DFT results

Task: estimate the GGA-PBEsol result for C substituting for P (next to 3 Ta and 3 W) in TaWMoP3 in P3m1 (1 in 12).
Answer: DOS within ~0.4 eV of EF 0.392 states/eV per atom

Q: What does GGA-PBEsol give for LaSe in Immm?
A: The DOS within ~0.4 eV of EF is 0.571 states/eV per atom, the Drude ħω_p (rms average over x, y and z) is 5.550 eV and the (ρλ)_avg over directions is 11.61 10⁻¹⁶ Ω m².

Task: estimate the GGA-PBE result for bcc Fe.
Answer: DOS within ~0.2 eV of EF 0.927 states/eV per atom, average electron speed at the Fermi level 4.240 10⁵ m/s, near-EF spin polarization 45.34 % and maximum spin magnetic moment on a single atom 2.130 Bohr magnetons
In the lab, it shows an ordered moment of 2.2 μB (for Fe, neutron scattering).

Q: What does DFT-LDA give for SnSi2Ge3(100) in I-4m2 (6.1 Å film, hydrogen-capped) (remark: doubtful: it includes the strain energy of another functional's geometry)?
A: The surface formation energy with respect to the bulk and H2 molecules is 0.105 J/m^2.

Q: What does PET-OMAD-S (machine-learned potential) give for Zn2SeTe(11-20) in P3m1 (4.1 Å film)?
A: The surface energy per unit area is 0.3 J/m^2.

Task: estimate the GGA-PBE result for ScBi2SbTe6 in Cm (remark: doubtful: it includes the strain energy of another functional's geometry).
Answer: formation energy per atom -0.4 eV/atom

Task: estimate the PBE+D3(BJ) result for a neutral Se vacancy (next to 3 Sb) in BiSbSe3 in R3m (35-atom cell).
Answer: average displacement of first-nearest-neighbor atoms away from the defect site -0.111 Å and maximum displacement of a host atom from its unrelaxed position 0.122 Å

Q: What does HSE06 hybrid DFT give for LaGaO3 in Imma?
A: The calculated width of the largest electronic gap close to EF is 5.244 eV and the calculated HOMO-LUMO gap is 5.244 eV.
In experiments on LaGaO3 (Pnma), the band gap is 4.4 eV.

Q: What does GGA-PBE give for ε-FeSi(001) (8.9 Å film) (remark: doubtful)?
A: The calculated band gap is 0.0 eV.
Experiment gives bulk FeSi (ε, B20, P213) a band gap of 0.06 eV.

Task: estimate the rev-vdW-DF2 result for a Bi substitutional on Ta in TaMoSe4 in P-6m2 (1 in 4).
Answer: DOS within ~0.4 eV of EF 0.271 states/eV per atom

Task: estimate the r2SCAN meta-GGA result for rock-salt SnTe in Fm-3m.
Answer: longitudinal wave velocity of the polycrystalline aggregate 3.665 km/s, S-wave velocity of the polycrystalline material 2.203 km/s and ΘD (elastic) 227.8 K
Experimentally, SnTe (Fm-3m) has a longitudinal speed of sound of 3.23 km/s (298 K), a transverse speed of sound of 1838 m/s and a Debye temperature of 140 K (cubic).

Q: What does SCAN give for an ultrathin sheet of Sb2Se3 in Pnma (2 layers)?
A: The conduction band minimum below the vacuum level is 4.3 eV.
Measurements on Sb2Se3 (Pnma) find an electron affinity of 4.15 eV.